* rock-salt YSb (Fm-3m): PBEsol unit cell dimension a 6.116 Å, ρ$_{calc}$ 6.116 g/cm³, average nearest-neighbor distance 3.058 Å; vs observed: a = 6.165 Å (diffraction), density = 5.97 g/cm³ (cubic)
* rhombohedral Bi2SSeTe (R3m, rhombohedral): PET-MAD-S 1.6+D3(BJ) (machine-learned potential) formation energy -0.43 eV per atom
* MgMn$_6$Ga$_3$As$_3$ (P$\bar{6}$m2, No. 187): PET-OMat-S (machine-learned potential) formation energy -0.19 eV per atom
* ScMn$_6$Sn$_6$ (P6/mmm, No. 191), spins alternating (0001) planes: optB86b-vdW (remark: doubtful: it includes the strain energy of another functional's geometry) energy referenced to the solution from a ferromagnetic initial guess 57.33 meV per Mn atom
* Hf3Zr2CN4 (Immm), +2.4% biaxial strain in the (001) plane: vdW-DF-C09 DOS within ~0.2 eV of E$_F$ 0.285 states/eV per atom
* Sc$_2$AlN$_3$ (P$\bar{3}$m1, No. 164), -0.8% uniaxial strain along [0001]: CHGNet 0.3.0+D3(BJ) (machine-learned potential) average volume per atom 10.1 Å^3/atom
* In4SbBi3 (Pmma), +4.5% shear strain between [100] and [001]: PBE average nearest-neighbor distance 3.096 Å, shortest Sb nearest-neighbour distance 3.058 Å, maximum distance from Sb to its first-shell neighbors 3.071 Å
* HfSi3C4 (P3m1), at 5 GPa: HSE06@PBE theoretical E$_g$ 1.74 eV
* Mo$_3$Ag (Pm$\bar{3}$m, No. 221), on the lattice of Mo3Ni: r2SCAN DOS within ~0.2 eV of E$_F$ 0.501 states/eV per atom, Fermi velocity averaged over the Fermi surface 7.482 10⁵ m/s
* Rb2Li3CoO4 (Ibam): PBE+U average volume per atom 14.1 Å^3/atom
* ScInN$_2$ (R$\bar{3}$m, No. 166): PBEsol hole conductivity effective mass (directional harmonic mean) 0.412 m_0
* AsBrMn2 (No. 156), at 4 GPa: rVV10 unit cell dimension a 3.756 Å, unit cell dimension c 6.662 Å, ρ$_{calc}$ 5.399 g/cm³, average nearest-neighbor distance 2.474 Å